We ran r²SCAN+D3(BJ) on Cu4In3AlO8 (space group #10) (remark: doubtful: it includes the strain energy of another functional's geometry) and found that its formation enthalpy is -1.50 eV atom⁻¹.
We ran GGA-PBE on Cd4Mg2Zn2Se3Te5 (space group Pm) (remark: doubtful: it includes the strain energy of another functional's geometry) and found that its formation enthalpy is -0.61 eV atom⁻¹.
We ran PET-MAD-S 1.6 (machine-learned potential) on a 2D sheet of HfSn2Te5Se and found that its formation enthalpy is -0.45 eV atom⁻¹.
We ran r²SCAN on a 2D sheet of Hf4Zr2Se7S5 (remark: doubtful: it includes the strain energy of another functional's geometry) and found that its formation enthalpy is -1.65 eV atom⁻¹.
When AlInGa6As8 (space group #6) is calculated with MACE-MPA-0 (machine-learned potential), the formation enthalpy is -0.34 eV atom⁻¹.
We ran GGA-PBE on SnCd2Te3 (space group #139) and found that its formation enthalpy is -0.28 eV atom⁻¹.
We ran PET-OMAD-S (machine-learned potential) on L12 Cu3Au (space group #221) and found that its formation enthalpy is -0.05 eV atom⁻¹. As measured, Cu3Au (Pm-3m) has a formation enthalpy of -29 kJ/mol, or -0.074 eV/atom (320 K).
When GaBAs2 (space group #160) is calculated with AM05 (remark: doubtful: it includes the strain energy of another functional's geometry), the formation enthalpy is 0.05 eV atom⁻¹.
We ran PBE+D3(BJ) on InGaSeTe (space group R3m) and found that its formation enthalpy is -0.39 eV atom⁻¹.
When indium(II) sulfide (space group #140) is calculated with PET-OMat-S (machine-learned potential), the formation enthalpy is -0.45 eV atom⁻¹. When InS (Pnnm) is measured, the formation enthalpy is -138.1 kJ/mol (298.15 K).
When Cs2MnHgF6 (space group Fm-3m) is calculated with GGA-PBE, the formation enthalpy is -2.38 eV atom⁻¹.
We ran PBE+D3(BJ) on TiIrBr6 (space group C2) and found that its formation enthalpy is -0.92 eV atom⁻¹.